Simulation summary

crystal, space group, system, functional, remark, result, observed
Ge₂BiSc₃Te₈, Pm, -, GGA-PBEsol, -, atomic volume 30.8 A^3/atom, -
TiPtS₄, P2/m, -, GGA-PBE, doubtful: it includes the strain energy of another functional's geometry, formation energy -0.80 eV/atom, -
LiScO₂, P4₁2₁2, -, GGA-PBEsol, -, theoretical energy gap 4.29 eV, -
Bi2TiAlO6, P4/mmm, at 6 GPa, GGA-PBEsol, -, N(E) within ~0.2 eV of EF 0.271 states/eV per atom, -
Na₃PS₄, I4̄2m, -, HSE, -, theoretical direct band gap 4.069 eV, "Na3PS4 (P-421c): band gap = 4.05 eV (powder, UV-vis diffuse reflectance)"
ordered AlP₀.₇₅As₀.₂₅, Amm2, uniaxial [010] strain of -1.2%, PET-OMAD-S+D3(BJ) (machine-learned potential), -, energy relative to the unstrained structure 1.112 meV atom⁻¹; tension-positive uniaxial stress -1.390 GPa, -
GeSn₂S₃Se₃, Cm, -, r2SCAN+rVV10, -, ⟨d⟩ from the Ge site to its 6 NNs 2.521 Å, -
GeSSe, -, "isolated sheet, biaxial in-plane strain ε = +3%", PET-OMat-S (machine-learned potential), -, energy relative to the unstrained structure 17.44 meV atom⁻¹; mean in-plane 2D stress (positive = tensile) 2.436 N/m, -
InGa3Al3Sb7, Cm, -, GGA-PBEsol, -, atomic volume 29.7 A^3/atom, -
LaBiAl2O6, R32, -, r²SCAN, -, hole effective mass mh* harmonically averaged over directions 1.824 m0, -
PtLiGe2, Pnnm, -, GGA-PBE, doubtful: it includes the strain energy of another functional's geometry, formation energy -0.34 eV/atom, -
WC-type NbN, P6̄m2, -, LDA, -, atomic volume 10.5 A^3/atom, volume = 10.44 Å³/atom (diffraction)
Zn₄ReGa, F4̄3m, -, GGA-PBE, -, atomic volume 14.5 A^3/atom, -
Ti₃NbSi₂Ge₂, Pmmm, at 16 GPa, MACE-MPA-0 (machine-learned potential), -, atomic volume 14.3 A^3/atom, -
ZrSnS2Se2, Cm, +2.4% biaxial strain in the (100) plane, PBE+D3(BJ), -, N(E) within ~0.2 eV of EF 0.197 states/eV per atom; energy relative to the unstrained structure 8.527 meV atom⁻¹; half-trace of the in-plane stress tensor (compression negative) 2.478 GPa, -
HfZr₂AlN₄, Pmm2, -, r²SCAN, -, atomic volume 11.1 A^3/atom, -